First-principles data

Task: estimate the GFN1-xTB (tight binding) result for AlB5N3P3 (space group Amm2) (at 3 GPa).
Answer: volume 12 Å³ per atom

Q: What does DFT-LDA give for Na2MgSe2 (space group Ibam) (+2.4% uniaxial strain along [001])?
A: The volume is 24 Å³ per atom.

Q: What does GGA-PBE give for Ge1 Li6 S8 W1 (space group P4̄2m)?
A: The volume is 28 Å³ per atom.

Task: estimate the GGA-PBEsol result for 4H-Ag (space group P63/mmc) (started as P63/mmc).
Answer: volume 17 Å³ per atom
Experimentally, it has a volume of 18.04 Å³/atom (diffraction).

Q: What does MACE-MPA-0 (machine-learned potential) give for O6 Pb2 Sc1 Ta1 (space group Pmm2)?
A: The volume is 14 Å³ per atom.

Q: What does MACE-MPA-0 (machine-learned potential) give for Cu3 Ga1 Ni3 Ta1 (space group Pmmm)?
A: The volume is 13 Å³ per atom.

Q: What does GGA-PBE give for Cu3 Pt1 (space group Pm3̄m) (under 7.5 GPa)?
A: The volume is 12 Å³ per atom.

Q: What does GGA-PBE give for Li2 O6 W1 Zr1 (space group R3) (biaxially strained by -3% in the (0001) plane)?
A: The volume is 11 Å³ per atom.

Task: estimate the r²SCAN result for Ba1 Ni1 O6 Sr1 W1 (space group F4̄3m) (-0.8% uniaxial deformation along [001]).
Answer: volume 13 Å³ per atom

Task: estimate the GGA-PBEsol result for CaZrPt4 (space group F-43m).
Answer: volume 18 Å³ per atom

Q: What does r²SCAN give for Ag1 As1 Se2 (space group R3̄m) (under 2 GPa)?
A: The volume is 21 Å³ per atom.
Measurements on Ag1 As1 Se2 (R-3m) at ambient pressure find a volume of 22.54 Å³/atom (diffraction).

Task: estimate the GFN1-xTB (tight binding) result for Co3 Ni1 Si4 (space group R3) (biaxially strained by -2% in the (0001) plane).
Answer: volume 12 Å³ per atom

Task: estimate the PET-OMat-S (machine-learned potential) result for Ga2 N1 P1 (space group Cm) (-1% uniaxial deformation along [100]).
Answer: volume 16 Å³ per atom

Q: What does MACE-MPA-0 (machine-learned potential) give for C1 N2 Nb1 Ta2 (space group Pm) (+1.5% uniaxial deformation along [010])?
A: The volume is 12 Å³ per atom.

Task: estimate the r²SCAN result for InGaTeSe (space group Ima2) (-1% uniaxial strain along [100]).
Answer: volume 29 Å³ per atom

Task: estimate the PET-OMat-S (machine-learned potential) result for C1 Cr1 Si1 Ti1 (space group R3m) (under 6 GPa).
Answer: volume 12 Å³ per atom

Task: estimate the PBE+D3(BJ) result for Nb1 S4 W1 (space group Cm) (biaxially strained by +2% in the (100) plane).
Answer: volume 18 Å³ per atom

Q: What does GGA-PBEsol give for Ag1 Bi1 Hg1 S3 (space group Cc)?
A: The volume is 22 Å³ per atom.

Q: What does DFT-LDA give for Cl1 Ga2 P1 (space group P3m1)?
A: The volume is 25 Å³ per atom.

Task: estimate the GGA-PBEsol result for δ′-dititanium nitride (under 2.5 GPa).
Answer: volume 12 Å³ per atom
As measured, Ti2N (I41/amd) at ambient pressure has a volume of 12.58 Å³/atom (diffraction).

Q: What does GFN1-xTB (tight binding) give for Pb4 Se3 Te1 (space group C2/m) (biaxially strained by +1.5% in the (100) plane)?
A: The volume is 27 Å³ per atom.

Q: What does DFT-LDA give for barium metatitanate (space group Amm2)?
A: The volume is 12 Å³ per atom.
Experimentally, it has a volume of 12.87 Å³/atom (diffraction).

Task: estimate the DFT-LDA result for Li4BaMgSi2 (space group Pmm2) (-3.6% biaxial strain in the (100) plane).
Answer: volume 19 Å³ per atom

Task: estimate the GGA-PBEsol result for cubic perovskite potassium trifluoromanganate (space group Pm3̄m) (FM).
Answer: volume 15 Å³ per atom
Experimentally, KMnF3 (Pm-3m) has a volume of 14.68 Å³/atom (240 K, diffraction).